First-principles data

IrAs$_2$ [Pa$\bar{3}$, no. 205]
functional: DFT (PBE)
volume: 18 A^3/atom
observed: IrAs2 (P21/c): volume = 17.34 Å³/atom (diffraction)

As2Te [P2/c]
functional: r2SCAN+D4
volume: 30 A^3/atom

TlMnSe$_2$ [R$\bar{3}$m, no. 166]
functional: r2SCAN meta-GGA
volume: 24 A^3/atom

CeMoO3 [R3c]
functional: r2SCAN+U
volume: 13 A^3/atom

CuAu-ordered Ga$_{0.5}$Al$_{0.5}$As [P$\bar{4}$m2, no. 115]
functional: r2SCAN meta-GGA
volume: 23 A^3/atom

Ti2MnCo [Fm-3m], no spin
functional: r2SCAN meta-GGA
volume: 13 A^3/atom

Ca$_6$MgNi$_2$ [Immm, no. 71]
functional: r2SCAN meta-GGA
volume: 30 A^3/atom

Cs$_2$NaScF$_6$ [P4/mmm, no. 123]
functional: r2SCAN meta-GGA
volume: 17 A^3/atom